Al2PBr (Pmn2_1, no. 31) by revTPSS => hole effective mass (harmonic mean over directions) 1.522 m_e
InGaS2, sheet, 2L, θ = 0°, S-over-hollow registry by DFT (r2SCAN) (remark: doubtful) => electron affinity (EA) 4.8 eV
CrPCl, sheet, 180°-twisted bilayer, P-on-Cr stacking by DFT (LDA) => magnetization M 0.7 Bohr magnetons per atom
YTaO4 (I-4m2, no. 119) by DFT-PBE => formation enthalpy -3.2 eV per atom; vs experiment: YTaO4 (M' monoclinic, P2/c): formation enthalpy = -2067 kJ/mol (powder, 298 K, oxide melt solution calorimetry with literature oxide enthalpies)
LaHO2 (P2_1/m, no. 11) by DFT (r2SCAN) => volume per atom 13 Å^3/atom
BiSbSeTe2, sheet by hybrid DFT (HSE06) => theoretical band gap 1.1 eV
ScInN2 (P3m1, no. 156), (4,4) superlattice by DFT-PBEsol => electron effective mass 0.20 m_e
Ge2P2Te, sheet by DFT (LDA) => density of states within about 0.2 eV of the Fermi energy 0.370 states/eV per atom
ZrWN2 (P-6m2) by PET-MAD-S 1.6 (machine-learned potential) => formation enthalpy -0.9 eV per atom
NbCoPtAl (Pmmm, no. 47) by DFT (LDA) (remark: doubtful: it includes the strain energy of another functional's geometry) => formation enthalpy -0.4 eV per atom
Fe4NiPtB6 (Amm2, no. 38), (1,1) superlattice by DFT (LDA) => magnetization M 0.2 Bohr magnetons per atom
AlAg (P4/mmm), 1 + 1 superlattice by r2SCAN+rVV10 => volume per atom 16 Å^3/atom; vs experiment: AlAg (R-3m): volume = 17.18 Å³/atom (diffraction)